DFT results

[HSE06] charge-compensated La/Gd co-doped polar orthorhombic ZrO2 (Pca2_1) with La on 3.12% and Gd on 3.12% of cation sites and vacancies on 1.56% of O sites, σ = 0, single SQS configuration, Zr30LaGdO63 (remark: not checked against measurements): unit-cell parameter a = 5.289 angstrom, lattice constant b = 5.078 angstrom, lattice parameter c = 5.120 angstrom
[PBEsol] tantalum metal (Im-3m): a-axis lattice constant = 3.280 angstrom; vs measured: a = 3.3 Å (bcc, bulk)
[rev-vdW-DF2] OCH3 on the bare copper (111) surface, intact molecule, surface coverage 1.14 nm^-2: d_min(O_ads-Cu_surf) = 2.02 angstrom
[HSE06 ΔSCF on r²SCAN+rVV10 geometries] clean Si(100)-p(2×2) with buckled dimers, C atom (bonded to O and W; C-O 1.14 Å, C-W 2.06 Å; one of 3 alike) of intact adsorbed W(CO)6, adsorbate coverage of 0.85 per nm² (remark: its lab check passed, but had no case like this; at best metastable, as a reacted form is lower; less sure, as electrons probably drifted into a level that the hole pulls down): C 1s XPS peak position on a binding-energy scale zeroed at the adsorbate-free surface's vacuum level and calibrated with one measured line = 292.51 eV
[RPBE//r²SCAN+rVV10] bare W(110) surface, reaction APTES → C9H22NO3Si* + H* (by C-H scission; APTES = (3-aminopropyl)triethoxysilane), 1.13 nm² surface unit cell (remark: r2SCAN+rVV10 missed its lab check on barriers): barrier height measured from the adsorbed state = 0.56 eV, ΔE‡ relative to the separated reactants = 0.65 eV
[PBE0-D3(BJ)//ωB97X-D3(BJ)] dissociative ionization of gas-phase GeH3(NiPr2) by electron impact to give GeH2(NiPr2)⁺ + H + 2e⁻ (remark: not checked against measurements): thermodynamic threshold (T = 0 K) = 9.37 eV
[HSE06 on r²SCAN geometries] amorphous InGaZnO4 (cooled at 270 K/ps), Ga atom (bonded to 4 O at 1.85 to 1.91 Å), defect-free, quenched sample 5 (remark: such values missed their lab check; a learned potential made the glass): nuclear quadrupole coupling constant C_Q of ⁷¹Ga = 14.0 MHz
[r²SCAN+rVV10] bare Ru(0001) surface, reaction SiMe3* → SiMe2* + Me* (further dissociation; following SiMe3(NMe2) → SiMe3* + NMe2*; the grafted Si is bonded to three Ru of the surface), surface cell area 1.01 nm²: net Bader charge of the reacting Ru atom at the saddle point = -0.04 e, net Bader charge of the reacting Si atom at the saddle point = 2.00 e, net Bader charge of the reacting C atom at the saddle point = -0.48 e
[detailed balance with unit sticking on r²SCAN+rVV10//rev-vdW-DF2] CH3F adsorbed on Si-terminated C49-TiSi2(021) (axes a < c < b) (remark: the same calculation in rev-vdW-DF2 missed its lab check on binding energies): log10 of the desorption rate constant in s⁻¹ at 200 °C = 12.2, log10 of the desorption rate constant in s⁻¹ at 300 °C = 12.4, log10 of the desorption rate constant in s⁻¹ at 400 °C = 12.5
[rev-vdW-DF2] Si2Cl6(a) → SiCl2SiCl3(a) + Cl(a) on the Si-terminated (10-12) face of NbSi2 (remark: not checked against measurements): reaction energy with each species adsorbed separately = -1.35 eV
[LAK on r²SCAN geometries] amorphous gallium-zinc oxide (1:2 Ga:Zn), Ga atom (bonded to 4 O at 1.80 to 1.90 Å) (the lower in coupling of 2 such), defect-free, melt-quenched sample 1 (remark: such values missed their lab check; a learned potential made the glass): nuclear quadrupole coupling constant C_Q of ⁷¹Ga = 15.3 MHz
[r2SCAN] regular O site near the interface between amorphous InGaZn4O7 and amorphous Al2O3 on top of it, 0.1 Å into the amorphous Al2O3 from interface 1, total charge +1, reaction: O-H → H on another O, sought towards the channel's middle (remark: one path at one site in one model; only H's modes are counted; not checked against measurements): vibrational zero-point term in the forward activation barrier for ¹H = -0.143 eV, ΔE_ZPE‡ (forward, D) = -0.101 eV, ΔZPE of the reverse barrier with hydrogen = -0.143 eV, zero-point energy correction to the reverse barrier for deuterium = -0.101 eV, zero-point energy of the products minus that of the reactants, with hydrogen = 0.000 eV, zero-point vibrational energy (ZPVE) correction to the energy of reaction, deuterium case = 0.000 eV
[ωB97M-V/SMD//B3LYP-D4] splitting of the Si–O linkage of Si(NHSiH3)2(OH)-OSiH3 (a molecular model of silicon oxynitride) by HF acting with the H3O⁺ cation in aqueous media, 3 more waters included explicitly, 1 mol dm⁻³ etchant with its components already associated, proceeds associatively (remark: this method missed its lab check): gas-phase electronic contribution to ΔG‡ at 25 °C = 22.5 kJ/mol, solvation part of ΔG_act (continuum model, T = 25 °C) = 19.6 kJ/mol, zero-point energy contribution to the Gibbs free energy of activation at 25 °C = -1.7 kJ/mol, thermal enthalpy component of the free energy barrier at 25 °C = -1.4 kJ/mol, entropic contribution (−TΔS‡) to the Gibbs free energy of activation at 25 °C = 1.6 kJ/mol
[rev-vdW-DF2] acac adsorbed on Co/Si-terminated CoSi2(110), acac: acetylacetonate: d_min(C–Si), adsorbate C to surface Si = 1.94 angstrom, d_min(O–Si), adsorbate O to surface Si = 1.70 angstrom, d_min(C–Co), adsorbate C to surface Co = 2.23 angstrom, longest C-C bond length in the adsorbate = 1.52 angstrom, longest carbon-oxygen bond length in the adsorbate = 1.43 angstrom
[rev-vdW-DF2] the reaction 5/2 RuSi(s) + [RuF5]2(g) → 9/2 Ru(s) + 5/2 SiF4(g) (remark: this method missed its lab check, putting depositions too far uphill): electronic energy change of the reaction, ΔE = -16.35 eV, reaction free energy at 200 °C with each gas at 1 bar = -17.28 eV, reaction free energy at 300 °C with each gas at 1 bar = -17.48 eV, reaction free energy at 400 °C with each gas at 1 bar = -17.66 eV
[detailed balance with unit sticking on optB88-vdW//rev-vdW-DF2] Ti(CH3CH(CH3)O)4 adsorbed on Al-terminated γ-TiAl(110) (remark: the same calculation in rev-vdW-DF2 missed its lab check on binding energies): log10 of the desorption rate constant in s⁻¹ at 200 °C = -13.9, log10 of the desorption rate constant in s⁻¹ at 300 °C = -7.5, log10 of the desorption rate constant in s⁻¹ at 400 °C = -2.9
[PBEsol on HSE06 geometries] rutile stannic oxide (P42/mnm), O_i, charge +1, spin 1/2, about C1 symmetry, nucleus: Sn with 6 O at 2.06 to 2.07 Å, 4.27 Å from the atom with the most spin (remark: the isotropic part lacks core polarization): a_iso(¹¹⁹Sn) = 13.4 MHz, anisotropic ¹¹⁹Sn hyperfine coupling constant b (A∥ = a + 2b) = -0.28 MHz
[r²SCAN+rVV10] amorphous HfO2 with 6.7 OH per nm², reaction Ru(tmm)(CO)3 → Ru(tmm)(CO)2* + CO (Ru(tmm)(CO)3 = tricarbonyl(trimethylenemethane)ruthenium) at a full inhibitor layer of butylphosphonic acid (bound by BuPO3H2 + OH* → PC4H10O3* + H2O; 3.3 per nm²), less one molecule per cell,, 1.19 nm² cell (remark: an unconfirmed saddle; one patch of a glass that a learned potential made): d(Ru–O) of the reacting pair at the TS = 2.66 angstrom, d(Ru–C) of the reacting pair at the TS = 2.71 angstrom
[r²SCAN ΔSCF on r²SCAN+rVV10 geometries] ZrO2(-111) (monoclinic, clean surface), Si atom (in H2ISi; bonded to 2 H and I, and to O of the surface) of reacted SiH2I2 (split into H2ISi (on O and Zr) and I (on Zr)), adsorbate coverage of 0.75 per nm² (remark: not checked against measurements; other products may be lower): Si 2p3/2 XPS chemical shift vs. Si bonded to 2 H and 2 I in SiH2I2 vapor = -1.15 eV, initial-state effect on the Si 2p3/2 XPS shift from Si bound to 2 H and 2 I in the free SiH2I2 molecule = -0.36 eV, electronic relaxation component of the Si 2p3/2 core-electron binding energy (CEBE) shift from Si coordinated by 2 H and 2 I in gas-phase SiH2I2 = -0.79 eV
[HSE06 on r²SCAN+rVV10 geometries] substitutional Si_Hf defect at the (100) 180° domain wall of Pca2_1 HfO2, same tetragonal distortion in both domains, no polar-layer offset, q = 0, defect at nonpolar parent coordinates (0.5, 0, 0.5), 51 Å² of DW per defect, DW motion without O leaving its cation tetrahedron (remark: not checked against measurements; depends on the cell's width): energy barrier for moving the defect-free domain wall over the same wall area = 0.337 eV
[optB88-vdW//rev-vdW-DF2] CN* on Si-terminated tetragonal MoSi2(112), 1.24 nm² surface supercell (remark: not checked against measurements): Ē_f per adsorbate (θ = 0.8 nm⁻², zero of energy: CH4(g), NH3(g), H2(g)) = 2.16 eV, Ē_f per adsorbate (θ = 3.2 nm⁻², zero of energy: CH4(g), NH3(g), H2(g)) = 2.34 eV, Ē_f per adsorbate (θ = 4.8 nm⁻², zero of energy: CH4(g), NH3(g), H2(g)) = 2.41 eV
[transition-state theory on RPBE//r²SCAN+rVV10] a-SiO2 with 4.1 Si-CH3 groups/nm², etch step (*O)3Si(CH3) + HF(g) + HF(g) → (*O)3SiF + CH4(g) + HF(g) (HF replacing CH3, with a second HF as the proton's relay), reaction site: Si, initial bonds to O: 1.62, 1.64 and 1.67 Å, to C: 1.85 Å, bond broken: 1.85 Å, cell area: 1.45 nm² (remark: r2SCAN+rVV10 missed its lab check on barriers; may include the release of crowding strain; one patch of a glass that a learned potential made; one site of one small amorphous model): log10 k (k in s⁻¹, reaction from the adsorbed state, 25 °C) = -28.5, log10 k (k in s⁻¹, reaction from the adsorbed state, 250 °C) = -11.5, log10 k (k in s⁻¹, reaction from the adsorbed state, 600 °C) = -2.5
[r²SCAN ΔSCF] a-InGaZnO (In:Ga:Zn = 2:1:1), O atom (of a hydroxyl; neighbours Ga at 1.87 Å (which has 4 O), In at 2.15 Å (4 O); H at 1.007 Å; 1.01 Å from the defect) at an O vacancy holding two H (charge +2; as one H on metal and a hydroxyl; the missing O was bonded to 1 In, 1 Ga and 2 Zn; nearest metals In at 1.8 Å, Zn at 2.0 Å, Zn at 2.2 Å, Ga at 2.4 Å and Zn at 3.6 Å) (remark: a learned potential made the glass; without the cell's charged background, about 0.2 eV higher per unit of positive charge): O 1s core-level shift (CLS) from the mean O binding energy in the pristine film = 2.04 eV
[HSE06 on r²SCAN geometries] Fd-3m silicon host with indium impurities at 3.12% occupancy of the Si site (1.5×10²¹ cm⁻³), periodic dopants in charge state q = 0, undoped lattice parameters from r2SCAN, w/o SOC (remark: not checked against measurements): change in VBM energy due to doping, with the host atom cores as reference = 0.322 eV, unfolded spectral weight of the valence band maximum = 82 %, In character of the VBM = 11 %, doping-induced conduction band edge shift (aligned at the host cores) = 0.088 eV, Bloch character retained by the conduction band edge = 97 %, CBM weight on In = 3.9 %
[HSE06] BN (F-43m), vacancy of N, charge 0, spin 1/2, about D2d symmetry, nucleus: N with 4 B at 1.56 to 1.60 Å, 1.6 Å from the atom with the most spin, mean of 4 alike: smallest-magnitude principal value of the ¹⁴N hyperfine tensor = -0.99 MHz, principal component of A(¹⁴N) with the second-largest magnitude = -1.88 MHz, ¹⁴N hyperfine A-tensor eigenvalue with the largest absolute value = -1.89 MHz, part of the ¹⁴N hyperfine constant a_iso due to core-electron spin polarization = -0.05 MHz
[r²SCAN+rVV10] freestanding 2H-phase MoS2 monolayer with one Mo atom replaced by S under 4% in-plane biaxial tension (remark: not checked against measurements): formation energy when neutral (from α-S and bcc Mo) = 5.42 eV, neutral defect formation energy (Mo-rich) = 6.74 eV, neutral defect formation energy (S-rich) = 2.79 eV
[ωB97M-V//r²SCAN+rVV10 with a CCSD(T) cluster correction] H-covered Si(001)-2×1, reaction Ge2H6(g) + H* → GeH3* + GeH4(g) (exchange with a surface group; the molecule's Ge atom gives one of its own H atoms to the leaving group, and takes the surface's) at a surface Ge atom next to Si, 2.36 nm² cell (remark: not checked against measurements): ΔE‡ (from the adsorbed state) = 1.83 eV, ΔETS with reactants at infinite separation as reference = 1.34 eV, reverse activation energy from the adsorbed products = 1.95 eV, maximum uphill energy along the full pathway through desorption, from any state to any later one = 1.83 eV
[r2SCAN] Y-doped wurtzite GaN with Y on 16.7% of cation sites, (0001) film, -2% biaxial strain, one Ga40Y8N48 SQS (remark: not checked against measurements): static relative permittivity εr normal to c at constant strain = 10.34, static dielectric constant along c at fixed strain = 12.03
[r2SCAN] LuPb3 (Pm-3m): a-axis lattice constant = 4.827 angstrom; vs measured: a = 4.786 Å (powder, diffraction)
[B3LYP-D4/C-PCM] the first transition state in the aqueous cleavage of the Si-Si bond of SiH2F-SiH3 (a cluster model of silicon) by water, 3 further explicit waters, in pure water, associative path; at this point: Si-O forms and 2 H transfers: Si–Si(leaving group) distance = 2.360 angstrom, magnitude of the unstable-mode frequency = 378 cm⁻¹, forming Si–O bond distance = 1.881 angstrom, angle between the forming bond and the leaving-group bond = 93 deg
[r2SCAN] CuAu-ordered AlAs2Ga, Mo_i, chemically ordered alloy: d_min(Mo–Ga), q = +2 = 2.63 angstrom, d_min(Mo–Ga), q = +1 = 2.57 angstrom, d_min(Mo–Ga), q = 0 = 2.52 angstrom
[RPBE//r²SCAN+rVV10] α-AlF3(01-12), five-coordinated site, reaction Al(acac)* + F* + Hacac(g) → Al(acac)2* + HF(g) at a top Al atom (originally bonded to 5 F), surface unit cell of 1.92 nm² (remark: not checked against measurements; a state may be metastable): reaction energy ΔE for taking up the ligand = 1.92 eV